## NaK$_{3}$Te$_{2}$O$_{8}$ [P$\bar{3}$m1]
MACE-MPA-0 (machine-learned potential) results
volume: 18.7 Å^3/atom

## NbTiBa$_{2}$S$_{6}$ [P$\bar{3}$m1]
MACE-MPA-0 (machine-learned potential) results
volume: 23.7 Å^3/atom

## cubic SrZrO3 [Pm-3m]
rigid-ion Morse (force field) results
volume: 14.4 Å^3/atom
lab value: SrZrO3 (Pnma): volume 13.79 Å³/atom (diffraction)

## Hg8SeS3Te4 [P3m1]
PET-OMat-S (machine-learned potential) results
volume: 32.4 Å^3/atom

## L12 PtPd$_{3}$ [Pm$\bar{3}$m]
DFT (PBE) results
volume: 15.4 Å^3/atom

## ordered Sn$_{0.5}$Ge$_{0.5}$S [Pmc2$_{1}$]
rev-vdW-DF2 results
volume: 22.7 Å^3/atom

## NiAs-type CuSn
DFT-LDA results
volume: 17.9 Å^3/atom
lab value: volume 19.33 Å³/atom (diffraction)

## WTaO$_{4}$ [Pmmm]
DFT (PBEsol) results
volume: 11.4 Å^3/atom

## PtNiGeSi [P21/m]
DFT (PBEsol) results
volume: 14.1 Å^3/atom

## CaRuO$_{3}$ (calcium ruthenium trioxide) [Pnma]
DFT (PBEsol) results
volume: 11.1 Å^3/atom
lab value: volume 11.29 Å³/atom (diffraction)

## hexagonal close-packed lead
MEAM (force field) results
volume: 30.3 Å^3/atom
lab value: volume 29.31 Å³/atom (diffraction)

## Ga$_{2}$Mg$_{4}$Ag$_{2}$Se$_{7}$S [Pm]
PET-MAD-S 1.6 (machine-learned potential) results
volume: 25.2 Å^3/atom

## NbTaSc$_{2}$Sr$_{4}$O$_{12}$ [I4/mmm]
MACE-MPA-0 (machine-learned potential) results
volume: 13.8 Å^3/atom

## Nb$_{2}$LiNaO$_{6}$ [R3]
DFT (PBE) results
volume: 11.7 Å^3/atom

## WMoScCsO$_{8}$ [P3m1]
DFT (PBE) results
volume: 21.1 Å^3/atom

## Pb$_{3}$Sn$_{5}$S$_{2}$Se$_{2}$Te$_{4}$ [P1]
r2SCAN meta-GGA results
volume: 30.4 Å^3/atom

## hexagonal close-packed zinc
DFT (PBE) results
volume: 15.3 Å^3/atom
lab value: volume 15.21 Å³/atom (diffraction)

## Al$_{2}$GaP$_{3}$ [P3m1]
DFT (PBEsol) results
volume: 20.3 Å^3/atom

## Ge$_{2}$CSi$_{3}$N$_{8}$ [Pm]
DFT (PBEsol) results
volume: 10.4 Å^3/atom

## Cd$_{4}$S$_{2}$TeSe [Pm]
PET-OMAD-S (machine-learned potential) results
volume: 27.7 Å^3/atom

## PbCaTe$_{2}$ [R$\bar{3}$m]
DFT (PBEsol) results
volume: 32.6 Å^3/atom

## Ag$_{2}$Pd [Immm]
PET-MAD-S 1.6 (machine-learned potential) results
volume: 16.5 Å^3/atom

## Sn$_{2}$Cd$_{2}$PbS$_{5}$ [I4/mmm]
r2SCAN+rVV10 results
volume: 23.0 Å^3/atom

## SnSi$_{4}$Ge$_{2}$C$_{3}$ [Cm]
DFT (PBE) results
volume: 15.5 Å^3/atom